| compound | symmetry | case | method | remark | net magnetic moment [μB/atom] | measured |
|---|---|---|---|---|---|---|
| CrGeTe₃ (chromium germanium telluride) | R-3 | - | rev-vdW-DF2 | - | 0.60 | saturation moment per atom 0.6 μB (layered van der Waals honeycomb, single crystal, 2 K, isothermal magnetization) |
| PdNi7 | P2/m | +3% biaxial strain in the (001) plane | DFT-LDA | - | 0.59 | - |
| B₃Cr₅Nb | Pmma | - | DFT (PBE) | - | 0.00 | - |
| Mn₂NdSi₂ | I4/mmm | uniaxial strain ∥ [110]: +2.25% | DFT (PBEsol) | - | 1.28 | unstrained Mn2NdSi2 (ThCr2Si2 type, I4/mmm): saturation moment per atom 1.03 μB (powder, 4.2 K, at 20 kOe, Faraday method) |
| Rh₂SnV | I4/mmm | under biaxial strain of +0.5% in the (001) plane | DFT (r2SCAN) | - | 0.48 | - |
| LuMnRh₂ | Fm-3m | - | DFT (PBEsol) | - | 1.10 | - |
| spinel zinc chromite | - | magnetic moments reversed on every other (001) plane | PBE+U | - | 0.00 | - |
| K₂NiO₂ | I4/mmm | under biaxial strain of -3.6% in the (001) plane | HSE03 | - | 0.40 | - |
| BiCoO₄ | Imma | - | PBE+U | - | 0.00 | - |
| antiperovskite tetracobalt nitride | - | +3.38% [001]/[110] shear strain | DFT (PBE) | - | 1.27 | - |
| NdSe | Fm-3m | on the lattice of NdTe | DFT-LDA | - | 1.95 | - |
| FeNa₃O₃ | P2₁/c | - | PBE+U | - | 0.00 | - |
| O₇PbTi₂V | P2₁/m | - | PBE+U | - | 0.09 | - |
| Cu₄Fe₃In | Pmmm | in the unit cell of Fe₃Rh₄In | DFT (r2SCAN) | - | 1.16 | - |
| ZrVSe2Te2 | Pm | - | r2SCAN+rVV10 | - | 0.24 | - |
| GdB₆ (gadolinium hexaboride) | Pm-3m | - | DFT (r2SCAN) | - | 0.99 | - |
| MnNi | Amm2 | uniaxial strain ∥ [010]: +2% | DFT (r2SCAN) | - | 0.00 | - |
| Cu₂F₅Li | Cmcm | under uniaxial strain of +2.4% in the [001] direction, other dimensions fixed | DFT (PBEsol) | - | 0.25 | - |
| Fe₃La₄Sb₈ | P-4m2 | - | DFT (PBE) | - | 0.21 | - |
| GdRh | Pm-3m | at 4 GPa | DFT (r2SCAN) | - | 3.46 | GdRh (phase not stated) at ambient pressure: saturation moment per atom 3.3 μB (4.2 K) |
| HfNbO₈V₂ | P2/m | - | DFT-LDA | - | 0.24 | - |
| FePt (iron platinum) | P-6m2 | - | revTPSS | - | 1.60 | FePt (L1_0, P4/mmm): saturation moment per atom 1.7 μB (approximate value, magnetometry) |
| Fe₃Mn₃Sn₂ | P4mm | - | DFT (r2SCAN) | - | 1.95 | - |
| FeMn₂Ni | P4/mmm | - | DFT (PBEsol) | not the ground state; doubtful | 0.04 | - |
| FeI₂ (iron(II) iodide) | - | nanosheet, isotropic in-plane strain of +1% | hybrid DFT (HSE06) | not the ground state | 1.33 | - |
| BaMnO₆SrW | F-43m | - | DFT (PBEsol) | - | 0.48 | - |
| AgFeO₄Pd₂ | C2/m | - | DFT (PBE) | - | 0.24 | - |
| La2ScTiO6 | P4/mmm | at 8 GPa | DFT (PBE) | doubtful | 0.03 | - |
| Co₂Cu | I4/mcm | - | DFT (PBEsol) | - | 1.10 | - |
| hexagonal Laves phase Fe₂Hf | - | at 15 GPa | DFT (r2SCAN) | - | 1.13 | Fe2Hf (Fd-3m) at ambient pressure: net moment 1.12 μB/atom (at 4.2 K) |
| InO₆Ti₃ | R3 | - | DFT (PBE) | - | 0.28 | - |
| Cl₆CrV | - | nanosheet, isotropic in-plane strain of +3% | DFT (PBEsol) | - | 0.62 | - |